Formula & Space group & System & Functional & Remark & Calculated bandgap [eV] & expt. \\
\hline
NiHfSc & - & film, in (001) orientation,, thickness: approx. 8 Å, indexing: ordered cell & HSE & - & 0.00 & - \\
Pd$_5$V & No. 65 & - & HSE & - & 0.00 & - \\
Mo$_2$WNb & No. 71 & (100) facet, d$_{slab}$ = 11.1 Å & HSE & - & 0.00 & - \\
InCuAuTi & No. 216 & (110) facet, d$_{slab}$ = 6.8 Å & HSE & - & 0.00 & - \\
diamond cubic Si & Fd-3m & (311) surface, 16.4 Å film, hydrogen-capped & r²SCAN & - & 1.11 & bulk Si (diamond cubic, Fd-3m): band gap 1.17 eV (0 K, literature experimental gap versus temperature) \\
MgAu2Sn & Fm-3m & - & HSE & - & 0.00 & - \\
BiCu$_2$Sr$_2$Sb & No. 12 & - & r²SCAN & doubtful: the gap is so narrow that the bands may be crossed or inverted & 0.06 & - \\
BaAs$_3$ & No. 14 & - & HSEsol & - & 1.53 & - \\
Fe$_2$SrP$_2$ & No. 139 & - & HSE & - & 0.00 & band gap 0 eV (a metal, no gap) \\
Li$_2$O (lithia) & No. 136 & (001) facet, d$_{slab}$ = 13.8 Å & SCAN & - & 3.66 & bulk Li2O (Fm-3m): band gap 8.0 eV \\
Pd$_3$Mo & No. 166 & - & r²SCAN & - & 0.00 & - \\
HgNaCsF$_6$ & No. 149 & - & GGA-PBEsol & doubtful: the cells may differ in a second way, such as a distortion that only some of them made, so their differences needn't come from the stated change & 0.00 & - \\
MnTaTi$_2$ & No. 123 & - & HISS & - & 0.00 & - \\
SnBa$_4$Te$_3$S$_{12}$ & No. 6 & - & GGA-PBEsol & - & 1.04 & - \\
AlRhRuSi & No. 216 & (110) facet, d$_{slab}$ = 10.4 Å & GGA-PBEsol & - & 0.00 & - \\
CaSr$_3$Ba$_3$ & No. 176 & - & HISS & - & 0.00 & - \\
Sn$_4$AgPd & No. 123 & (101) facet, d$_{slab}$ = 15.1 Å & HISS & - & 0.00 & - \\
Co$_3$Zr$_2$Hf & No. 164 & (10$\bar{1}$0) facet, d$_{slab}$ = 3.8 Å & GGA-PBEsol & - & 0.00 & - \\
Ga$_4$Al$_2$AsP$_5$ & No. 1 & - & B1WC & - & 2.34 & - \\
AuPdCs$_2$O$_4$ & No. 38 & (010) facet, d$_{slab}$ = 10.4 Å & BLYP & - & 0.00 & - \\
AlV$_4$Se$_8$ & No. 216 & - & HSE & doubtful & 0.49 & - \\
ZrTl$_2$Br$_6$ & No. 148 & - & HSE & - & 3.58 & - \\
Zn$_4$HgS$_3$Se$_2$ & No. 44 & (100) facet, d$_{slab}$ = 5.9 Å & HSE & - & 2.57 & - \\
VKHFCl$_2$ & No. 47 & - & N12 & - & 0.00 & - \\